First-principles data

RuCuAl [No. 107] by PBEsol -> formation energy -0.16 eV/atom
BaAlSi [No. 187] by r2SCAN -> resistivity from phonons at 300 K (in the basal plane) 57.49 μΩ cm, resistivity from phonons at 300 K (along c) 221.3 μΩ cm, electron-phonon coupling constant λ 0.761, electrons' mean free path at 300 K 3.084 nm
wolframite-type ScTaO4 [P2/c] by LDA -> volume 11.2 Å³/atom
YNi2Si2 [I4/mmm] by PBEsol -> volume 14.6 Å³/atom; vs experimental value: volume = 14.97 Å³/atom (diffraction)
cubic K3Bi [Fm-3m], at 1.5 GPa by PBEsol (remark: without LO-TO splitting) -> highest zone-center phonon frequency 124 cm-1
ScB2 [No. 191], constrained to the YB2 lattice by PBEsol -> elastic Debye temperature 904.4 K; vs experimental value: unstrained ScB2 (AlB2 type, P6/mmm): Debye temperature = 1020 K
ZrWSi2 [No. 187] by r2SCAN -> volume 17.3 Å³/atom
PdAl [P213] by PBEsol -> volume 14.3 Å³/atom
AlBNP [No. 156], ε_[1-100] = -0.5%, uniaxial by PBEsol (remark: without LO-TO splitting) -> highest zone-center phonon frequency 855 cm-1
NiIn2 [No. 140] by PBEsol -> phonon-limited resistivity at 300 K 10.2 μΩ cm
CsCl-type LaZn by PBE+D3(BJ) -> density of states within about 0.2 eV of the Fermi level 1.015 states/eV per atom, mean Fermi velocity 4.318 10⁵ m/s
Rb4ICl3 [No. 221] by PBE -> static dielectric constant 8.1
B11 TiCu by LAK -> theoretical band gap 0.00 eV
BeCdSSe [P3m1], -1.5% biaxial strain in the (0001) plane by revPBE -> theoretical band gap 1.01 eV
2H-AgAlO2 by PBEsol -> mean electron effective mass 0.50 m_e
CdO [Fm-3m], at 8 GPa by PBE -> volume 12.8 Å³/atom; vs experimental value: CdO (Fm-3m) at ambient pressure: volume = 12.94 Å³/atom (diffraction)
B2 AuZn by PBEsol (remark: doubtful) -> mean Fermi velocity 15.25 10⁵ m/s
Cu2MoRu [No. 123] by PBEsol -> elastic constant C13 186.8 GPa, elastic constant C33 280.3 GPa, elastic constant C44 136.0 GPa, Drude plasma energy (mean over directions) 5.980 eV, Drude plasma energy (in the basal plane) 7.094 eV, Drude plasma energy (along c) 2.572 eV
HfTi2NbN4 [No. 187] by PBEsol -> phonon-limited resistivity at 300 K 34.1 μΩ cm
zinc blende ZnSe by LDA -> volume 21.6 Å³/atom; vs experimental value: volume = 22.76 Å³/atom (diffraction)
padmaite (PdBiSe) by PBEsol -> volume 22.1 Å³/atom
gamma TiAl, under biaxial strain of +1.5% in the (001) plane by r2SCAN -> volume 16.3 Å³/atom
Sc2AlN3 [No. 164], under biaxial strain of +3% in the (10-10) plane by GW (G₀W₀@PBEsol) -> theoretical band gap 1.44 eV
LaYRu4Si4 [No. 65] by PBEsol -> formation energy -0.91 eV/atom